Compound  Symmetry  System  expt.  Theory  Computed bandgap energy [eV]
InZrCN  P4/mmm  (110) surface plane, t_film = 4.6 Å  -  DFT (PBE)  0.00
Ga2AlAsSb2  P3m1  (11-20) surface plane, t_film = 8.5 Å  -  r2SCAN meta-GGA  1.04
ordered Mo0.5W0.5Si2  P4/nmm  (100) surface plane, t_film = 4.8 Å  -  DFT (PBE)  0.00
wurtzite InP  P63mc  (10-10) surface, 14.6 Å film  InP (P63mc): band gap = 1.42 eV (nanostructure, 300 K, photoluminescence)  revPBE+D3(BJ)  0.97
Sc2Se3  Pnma  (010) surface plane, t_film = 5.7 Å  bulk Sc2Se3 (Fddd): band gap = 2.13 eV  r2SCAN meta-GGA  1.60
B1 RbF  -  -  band gap = 10.4 eV  PBE+D3(BJ)  5.77
ordered GaSe0.5S0.5  P3m1  sheet, 1-layer-thick film  -  HSE06@PBE  3.11
Sc2AlN3  Cmc2_1  (100) surface plane, t_film = 10.6 Å  -  DFT-LDA  0.95
ordered Cd0.5Zn0.5Cl2  C2/m  sheet, 2-layer  -  HSE06@PBE  5.21
V2B3  Cmcm  (001) surface plane, t_film = 8.9 Å  -  DFT (PBE)  0.00
Ga2Al3Sb5  C2  (100) surface, 9.7 Å film  -  DFT (PBEsol)  0.51
ordered W0.5Mo0.5N  Pnnm  (100) surface plane, t_film = 9.9 Å  -  DFT (PBE)  0.00
Li2HfMoO6  C2  -  -  HSE06@PBE  4.51
Sc3AlN4  C2/m  -  -  BLYP  0.38
HfZr2W3N6  P-6  -  -  DFT (PBE)  0.00
Rb2Sn2O3  R-3m  -  -  GW (G0W0@PBE)  1.96
TiMo  Cmmm  (010) surface, 9.2 Å film  -  revPBE  0.00
antifluorite Rb2Se  Fm-3m  (110) surface, 5.7 Å film  -  PBE0@PBE  3.08
Y3BiCl12  Im-3m  -  -  HSE06@PBE  4.91
CoNiAs2  P-3m1  (11-20) surface, 7.2 Å film  -  DFT (PBE)  0.00
ordered In0.75Ga0.25Se0.75S0.25  -  sheet  -  HSE06 hybrid DFT  2.64
LiFeAs  P4/nmm  (100) surface plane, t_film = 7.6 Å  -  DFT (PBE)  0.00
ordered Sn0.25Si0.25Ge0.5  P3m1  (11-20) surface plane, 8.2 Å thick hydrogen-passivated film  -  DFT (PBE)  1.28
Be4TeSe3  P-43m  -  -  PBE0@PBE  3.43
ZnGeN2  R-3m  -  ZnGeN2 (beta-NaFeO2-type orthorhombic, Pna21): band gap = 3.4 eV (powder, UV-vis diffuse reflectance)  WC  0.74
HfGe2SiO8  Pm  -  -  HSE06@PBE  3.78
TiNbO4  Pnc2  (010) surface, 7.0 Å film  -  DFT (PBE)  0.00
anatase HfO2  I4_1/amd  (001) surface plane, t_film = 7.8 Å  HfO2 (phase not stated): band gap = 6.0 eV (gate oxide)  DFT (PBEsol)  3.71
CaFCl  P3m1  sheet, 1 layer  -  HSE06@PBE  5.19
SnSSe  Pmn2_1  sheet, 2-layer  SnSSe (alloy, P-3m1): band gap = 1.59 eV (nanostructure, diffuse reflectance)  HSE06 hybrid DFT  1.52
beta-RuP4  P-1  (001) surface plane, t_film = 18.6 Å  bulk RuP4 (h, triclinic, P-1): band gap = 0.64 eV (powder, 400 to 550 K, thermal gap, twice the resistivity activation energy, resistivity vs temperature)  HSE06@PBE  1.13
ordered SnSe0.5S1.5  P1  -  -  PBE0  3.31